First-principles data

| Crystal | Symmetry | Case | measured | Theory | Remark | Calculated band gap [eV] |
|---|---|---|---|---|---|---|
| Bi4S5Te | C2/m | - | - | HSE03 | - | 0.88 |
| Y3Lu3WO12 | R3 | - | - | B3LYP | - | 4.72 |
| BaAgGa3 | I-4m2 | - | - | vdW-DF2 | - | 0.00 |
| vacancy-ordered double perovskite cesium hafnium chloride | - | - | optical gap 5.6 eV (powder, photoluminescence excitation maximum of the intrinsic 375 nm emission) | DD-r2SCANH | - | 7.50 |
| CdMg4S4Se | I-4m2 | (110) biaxial strain, ε∥ = -4.5%, ε⊥ = 0 | - | DD-r2SCANH | - | 4.90 |
| In3BN3P | P3m1 | under biaxial strain of -2% in the (11-20) plane | - | HISS | - | 0.85 |
| CdBe4S2Se3 | Imm2 | +3% [010] uniaxial strain | - | HSE06 | - | 3.04 |
| TeO2 | Fdd2 | at 5 GPa | TeO2 (α, P41212) at ambient pressure: optical gap 3.75 eV | PBEsol | doubtful: it relaxed to a cell whose proportions differ from the given one's by over 8% | 3.14 |
| fluorite-type strontium chloride | - | - | band gap 7.5 eV | r2SCAN | - | 5.97 |
| Ca2AlTaO6 | R-3 | - | - | HSE06 | - | 5.74 |
| W2Mo4RuRh | Pmmm | - | - | HSE06 | - | 0.00 |
| cobalt monoboride | P6_3/mmc | - | CoB (Pnma): band gap 0 eV (a metal, no gap) | HSE06 | - | 0.00 |
| Cs2OsZnC6N6 | Fm-3m | - | - | r2SCAN | - | 4.69 |
| LaYGa2Si2 | P-3m1 | - | - | HSEsol | - | 0.00 |
| FePd4Au | Pmmm | - | - | HISS | - | 0.00 |
| BaAlGaSiSe6 | P1 | - | - | DSH | - | 3.66 |
| antimony trisulfide | P2_1/m | using the Sb2Se3 cell parameters | unstrained Sb2S3 (orthorhombic, Pnma): band gap 1.72 eV (298 K, direct) | PBEsol | - | 0.46 |
| HRhTe2 | Pmn2_1 | - | - | rVV10 | - | 0.00 |
| aluminum tantalate | Cmmm | using the GaTaO4 cell parameters | - | LDA | - | 1.88 |
| Sr2SSe | P4/mmm | - | - | HSE06 | - | 3.26 |
| CaBi2O6 | P-31m | under biaxial strain of +0.5% in the (0001) plane | - | DSH | - | 3.87 |
| Si7C | I-42m | - | - | PBEsol | - | 0.25 |
| Zn2GaAl3O8 | R-3m | under biaxial strain of +2.4% in the (0001) plane | - | HSE06 | - | 5.12 |
| Hg3Se2Te | Cm | - | - | AM05 | - | 0.00 |
| AgZnInTe3 | P1 | - | - | HISS | - | 1.37 |
| In3AlP2N2 | Cmm2 | - | - | HSE06 | - | 0.00 |
| GaAlAs2 | Pmm2 | using the GaAlP2 cell parameters | - | HSE06 | - | 1.81 |
| 1T-silicon ditelluride | - | using the AsTe2 cell parameters | - | HSE06 | - | 0.00 |
| RbKTl2Ag4Te4 | C2/m | - | - | HSE06 | - | 1.14 |
| Na6Al2AsP3 | Cm | - | - | HSE06 | - | 2.05 |
| TaWMoC3 | R3 | - | - | HSE12s | - | 0.00 |
| Cd3Al3Sb2AsSe3 | Cm | - | - | HISS | - | 1.87 |